{"formula": "antifluorite lithium telluride", "xc": "GW (G₀W₀@PBE)", "calculated electronic band gap [eV]": 3.7}
{"formula": "ThFe4Al8", "sg": "I4/mmm", "xc": "MACE-MPA-0 (machine-learned potential)", "formation energy [eV atom⁻¹]": -0.4}
{"formula": "cubic cobalt(II,III) oxide", "xc": "PBE", "remark": "doubtful", "formation energy [eV atom⁻¹]": -0.9, "measured": "formation enthalpy -891 kJ/mol"}
{"formula": "AgCuCd", "sg": "Imma", "xc": "PBEsol", "longest center-to-vertex distance in the Ag coordination polyhedron [Å]": 3.072}
{"formula": "La₂YTi₃O₉ (lanthanum yttrium titanium oxide)", "sg": "P-3m1", "case": "at 8 GPa", "xc": "vdW-DF", "electronic density of states near the Fermi level (within about 0.4 eV) [states/eV per atom]": 0.411}
{"formula": "Al₂Ga₂PAs₃", "sg": "Pm", "xc": "PET-OMat-S (machine-learned potential)", "lowest q = 0 optical phonon frequency ν_opt (minus sign if imaginary) [1/cm]": 77.25}
{"formula": "Cd₄ZnTe₅ (cadmium zinc telluride)", "sg": "Imm2", "xc": "bond-order (force field)", "V/N [Å³ per atom]": 33}
{"formula": "TiSi₃C₄", "sg": "R3m", "xc": "PBEsol", "bulk modulus [GPa]": 205}
{"formula": "Cd₄HgSe₂Te₃", "sg": "Imm2", "case": "+1% biaxial strain in the (100) plane", "xc": "Stillinger-Weber (force field)", "energy relative to the unstrained structure [meV/atom]": 1.605, "average in-plane stress (tensile positive) [GPa]": 0.822}
{"formula": "MnCuF₄ (manganese copper fluoride)", "sg": "Cmmm", "xc": "RPBE", "remark": "doubtful: it includes the strain energy of another functional's geometry", "formation energy [eV atom⁻¹]": -1.9}
{"formula": "Sc₂InBN₄", "sg": "Cmmm", "xc": "PET-OMat-S (machine-learned potential)", "remark": "without LO-TO splitting", "ω_max(Γ) [1/cm]": 680}
{"formula": "scandium aluminate", "sg": "Cm", "xc": "PBEsol", "average electron effective mass [mₑ]": 0.71}
{"formula": "cubic perovskite calcium hafnate", "sg": "Pm-3m", "case": "at 2 GPa", "xc": "WC", "calculated direct band gap [eV]": 3.917}
{"formula": "tetragonal barium titanate", "case": "-2% uniaxial strain along [001]", "xc": "GW (G₀W₀@LDA)", "calculated direct band gap [eV]": 3.839, "measured": "unstrained BaTiO3 (P4mm): smallest direct gap 3.05 eV (298 K, optical absorption)"}
{"formula": "V4AlC3", "sg": "P63/mmc", "case": "on the lattice of V4InC3", "xc": "PBEsol", "electronic density of states near the Fermi level (within about 0.4 eV) [states/eV per atom]": 0.424}
{"formula": "Ba₂Ni₅Ge₄ (barium nickel germanide)", "sg": "C2/m", "case": "+1.6% biaxial strain in the (010) plane", "xc": "rev-vdW-DF2", "calculated electronic band gap [eV]": 0.0}
{"formula": "AlB₇N₈", "sg": "Cmm2", "case": "-1% uniaxial strain along [100]", "xc": "PBE+D3(BJ)", "orientationally averaged effective hole mass (harmonic average) [mₑ]": 1.267, "energy relative to the unstrained structure [meV/atom]": 2.118, "σ (uniaxial, tension positive) [GPa]": -7.044}
{"formula": "ZrSi₅N₈", "sg": "I-4", "xc": "GFN1-xTB (tight binding)", "remark": "without LO-TO splitting", "ω_max(Γ) [1/cm]": 839}
{"formula": "WMoS₄ (tungsten molybdenum sulfide)", "sg": "P-3m1", "xc": "GFN1-xTB (tight binding)", "remark": "doubtful: it relaxed to a cell whose proportions differ from the given one's by over 8%", "calculated electronic band gap [eV]": 0.7, "measured": "WMoS4 (alloy, P63/mmc): band gap 1.4 eV (photoluminescence at ambient conditions)"}
{"formula": "Hg₄SSe₂Te", "sg": "Pm", "xc": "Stillinger-Weber (force field)", "lowest q = 0 optical phonon frequency ν_opt (minus sign if imaginary) [1/cm]": 43.11}
{"formula": "PtCu2", "sg": "P-3m1", "case": "on the lattice of PtNi2", "xc": "r²SCAN", "electronic density of states near the Fermi level (within about 0.2 eV) [states/eV per atom]": 0.312, "average vF [10⁵ m/s]": 9.193}
{"formula": "Ni", "sg": "Fd-3m", "xc": "LDA", "electronic density of states near the Fermi level (within about 0.2 eV) [states/eV per atom]": 2.037, "DOS spin polarization near EF [%]": -55.90, "largest single-site spin moment (m_max) [μB]": 0.446, "measured": "Ni (Fm-3m): ordered moment 0.6 μB (for Ni, reduced to saturation at 0 K)"}
{"formula": "Cs2HF", "sg": "R-3m", "xc": "PET-OMAD-S+D3(BJ) (machine-learned potential)", "remark": "without LO-TO splitting", "ω_max(Γ) [1/cm]": 661}
{"formula": "zinc tin nitride", "sg": "Ima2", "xc": "LDA", "remark": "doubtful", "electronic density of states near the Fermi level (within about 0.2 eV) [states/eV per atom]": 0.042}
{"formula": "TaHfN (tantalum hafnium nitride)", "sg": "P4/nmm", "xc": "MACE-MPA-0 (machine-learned potential)", "arithmetic mean of the Voigt and Reuss shear moduli [GPa]": 62.19, "Young's modulus (Voigt–Reuss–Hill average) [GPa]": 168.6, "elastic stiffness coefficient c11 [GPa]": 294.6, "elastic stiffness coefficient c12 [GPa]": 178.8, "elastic stiffness coefficient c13 [GPa]": 148.2, "elastic stiffness coefficient c33 [GPa]": 237.2}
{"formula": "CaAgCoAs₂ (calcium silver cobalt arsenide)", "sg": "I-4m2", "xc": "PBEsol", "remark": "not the ground state", "magnetization M [μB/atom]": 0.2}
{"formula": "Cu2InAlO4", "sg": "P-3m1", "xc": "RPBE", "remark": "doubtful: it includes the strain energy of another functional's geometry", "formation energy [eV atom⁻¹]": -1.4}
{"formula": "B₆N₅As", "sg": "R32", "xc": "PET-OMat-S (machine-learned potential)", "remark": "doubtful: it includes the strain energy of another functional's geometry", "formation energy [eV atom⁻¹]": -0.7}
{"formula": "WMo₃SSe₇", "case": "ultrathin sheet", "xc": "HSE06@PBE", "calculated direct band gap [eV]": 1.996}
{"formula": "awaruite (FeNi₃)", "case": "+2% biaxial strain in the (001) plane, other dimensions held", "xc": "EAM (force field)", "energy relative to the unstrained structure [meV/atom]": 14.47, "average in-plane stress (tensile positive) [GPa]": 10.05}
{"formula": "Ge₂CO₂", "sg": "I-4m2", "case": "-3% biaxial strain in the (001) plane", "xc": "PBE+D3(BJ)", "remark": "without LO-TO splitting", "ω_max(Γ) [1/cm]": 822}
{"formula": "Ba₂TlReO₆ (barium thallium rhenium oxide)", "sg": "Fm-3m", "xc": "SevenNet-0 (machine-learned potential)", "formation energy [eV atom⁻¹]": -2.0}